When AuTa5C4 [P6_3/mmc] is calculated with DFT (PBEsol), the atomic volume is 12 Å³ per atom. When Ti2MgCN2 [P-3m1] is calculated with DFT (r2SCAN), the formation energy is -1.3 eV per atom. We ran r2SCAN+U on Ru3SnTi2O12 [I4_1md] and found that its formation energy is -2.0 eV per atom. When HfMnCu2S4 [Pna2_1] is calculated with r2SCAN+rVV10, the formation energy is -1.0 eV per atom. When BaGe2O4 [P-1] is calculated with DFT (r2SCAN), the total magnetic moment per atom is 0.0 μB per atom. We ran DFT (r2SCAN) on Pd5B [P21/c] and found that its calculated E_gap is 0.0 eV. When a (110)-oriented surface of TcMg2O4 [Imm2] is calculated with DFT (r2SCAN), the γ_surf is 1.5 J m⁻². We ran r2SCAN+rVV10 on W3Se5S5 [P1] and found that its formation energy is -0.6 eV per atom. When lanthanum disilicate (La2Si2O7) [C2/c] is calculated with hybrid DFT (HSE06), the calculated E_gap is 6.0 eV. When In2RuMnSc4 [P4/mmm] (double counting: fixed, bands: pbesol, kelvin: 600) is calculated with PBEsol+DMFT at 600 K with a fixed double counting, the minimum of the magnetic-ion character at the VBM and at the CBM (DMFT, 0 if gapless or if the gap is set by a wide band) is 0.00 %. When Cu4Ru2Si [C2/m] is calculated with DFT (r2SCAN), the atomic volume is 12 Å³ per atom. We ran r2SCAN+rVV10 on Pd2CuRb2S4 [Cmcm] and found that its shear elastic modulus is 12 GPa and its modulus of elasticity in tension is 32 GPa. We ran r2SCAN+rVV10 on PdNi4 [R-3m] and found that its atomic volume is 11 Å³ per atom. When Ti12Cs23O35 [P1] is calculated with r2SCAN+U, the atomic volume is 24 Å³ per atom. We ran DFT (r2SCAN) on half-Heusler BiMgLi and found that its atomic volume is 26 Å³ per atom. We ran r2SCAN0 on BPO4 [C2221] and found that its formation energy is -2.5 eV per atom. When Sn3SiO5 [Pnma] is calculated with r2SCAN+rVV10, the atomic volume is 17 Å³ per atom. When OsTbO4 [P2_1/c] is calculated with hybrid DFT (HSE06), the average altermagnetic spin splitting (HSE06) is 0.037 eV. We ran DFT (r2SCAN) on Mn2Ti4Hf [R-3m] and found that its atomic volume is 16 Å³ per atom. We ran DFT (r2SCAN) on Sn2MgY3 [P-4m2] and found that its total magnetic moment per atom is 0.4 μB per atom. We ran DFT (r2SCAN) on HfLa2O4 [P3m1] (remark: the magnetic order is undecided) and found that its maximum local magnetic moment is 0.18 μB, its saturation magnetic polarisation Js is 0.02 T, its spin polarization ratio at the Fermi energy (absolute value) is 28 % and its energy gain of the FM state over the most stable alternative spin configuration is 3 meV per magnetic atom. When AlBe4Rh6Ni4Co [P4/mmm] is calculated with DFT (r2SCAN), the calculated E_gap is 0.0 eV. When Pd2TaSe4 [Pbam] is calculated with r2SCAN+rVV10, the crystal density is 8.23 g/cm^3, the decomposition energy (negative if stable) is 91 meV atom⁻¹, the E_coh per atom is 4.57 eV per atom and the density of states at the Fermi level is 0.43 per eV per atom. We ran DFT (r2SCAN) on Ca3ZrO5 [Pnma] and found that its crystal density is 3.69 g/cm^3, its decomposition energy (negative if stable) is 89 meV atom⁻¹ and its E_coh per atom is 6.25 eV per atom. When Ti3GaO6 [Pmn2_1] is calculated with r2SCAN+U, the formation energy is -2.9 eV per atom. We ran r2SCAN+rVV10 on WCuNO6 [P1] and found that its formation energy is -1.2 eV per atom. When a (001)-oriented surface of SrNaP [P4/nmm] is calculated with DFT (r2SCAN), the γ_surf is 0.6 J m⁻². We ran derived from evGW0 from r2SCAN and from G0W0@r2SCAN on Hf2ON2 [R-3m] and found that its change in the G0W0 bandgap due to eigenvalue self-consistency in G (evGW0) is 0.13 eV. We ran DFT (r2SCAN) on LaCuO3 [Pm-3m] and found that its atomic volume is 11 Å³ per atom. In experiments on LaCuO3 (P4/mmm), the volume is 11.59 Å³/atom (diffraction). We ran DFT (r2SCAN) on Hf5Mo2Co8Al5 [I4/mmm] (remark: the magnetic order is undecided) and found that its maximum local magnetic moment is 1.16 μB, its saturation magnetic polarisation Js is 0.00 T, its spin polarization ratio at the Fermi energy (absolute value) is 0.00 % and its energy gain of the FM state over the most stable alternative spin configuration is -23 meV per magnetic atom. We ran DFT (r2SCAN) on a (122)-oriented surface of Ti3AlTbCa3O12 [Pc] and found that its γ_surf is 1.4 J m⁻². When the (11-20) surface of LaCuAl [P-62m] is calculated with r2SCAN+rVV10, the γ_surf is 1.3 J m⁻².